Computed values

| Compound | Symmetry | Case | measured | Theory | Remark | Result |
|---|---|---|---|---|---|---|
| In2GaSb3 | P3m1, No. 156 | neutral Sb vacancy defect (next to 4 In), 24-site supercell, all Δμ = 0 relative to the elemental phases | - | DFT-PBEsol | - | ΔE_f 2.04 eV |
| 3R-copper(I) aluminate | - | Hg incorporated on the Cu sublattice, 1 in every 7 substituted | - | DFT-PBE | - | calculated widest band gap in the vicinity of the Fermi level 0.790 eV; calculated HOMO-LUMO energy gap ΔE_HL 0.000 eV |
| InGaAl2N4 | I-4 | (100) surface, 4.5 Å film | - | DFT (LDA) | - | electron affinity 3.77 eV |
| KLaTi2O6 | I-42m, No. 121 | (100) surface plane, 11.1 Å thin film | - | SevenNet-l3i5 (machine-learned potential) | - | surface formation energy 0.72 J/m^2 |
| Ti2GeSiO8 | C2, No. 5 | - | - | r²SCAN+D3(BJ)-ATM | - | calculated energy band gap 4.58 eV |
| In5SbPAs3 | P1, No. 1 | - | - | PET-MAD-S 1.6 (machine-learned potential) | - | mean atomic volume 29.0 Å³/atom |
| Nb2AsP | Imm2, No. 44 | Ge incorporated on the As sublattice, Ge doping level: 20% | - | DFT-PBEsol | - | cell parameter a 3.350 Å; unit-cell parameter b 3.416 Å; cell length c 11.44 Å; mean dopant-site bond length (CN = 6) 2.606 Å; relative change in volume per atom 0.126 % |
| Bi2Sb2Te5Se | Cm | sheet, 1 layer | - | PBE+D3(BJ) | doubtful | electron affinity 4.47 eV |
| ScBiAl2O6 | R3, No. 146 | neutral Bi vacancy defect, 40-site supercell, all Δμ = 0 relative to the elemental phases | - | DFT-r2SCAN | - | ΔE_f 5.39 eV |
| beta-trisilicon tetranitride | P6_3/m, No. 176 | (0001) surface plane, 7.3 Å thin film | Si3N4 (amorphous): electron affinity 2 eV | DFT-r2SCAN | - | electron affinity 3.71 eV |
| GeSi4 | C2 | - | Si0.8Ge0.2 (alloy, amorphous): optical gap 1.62 eV (film, hydrogenated (a-Si1-xGex:H), glow discharge) | PBE0@PBE | - | calculated widest band gap in the vicinity of the Fermi level 1.715 eV; calculated HOMO-LUMO energy gap ΔE_HL 1.715 eV |
| cesium hexaiodoplatinate (Cs2PtI6) | Fm-3m, No. 225 | - | optical gap 1.3 eV (powder, UV-vis-NIR with integrating sphere) | DFT-PBEsol | - | calculated widest band gap in the vicinity of the Fermi level 0.361 eV; calculated HOMO-LUMO energy gap ΔE_HL 0.361 eV |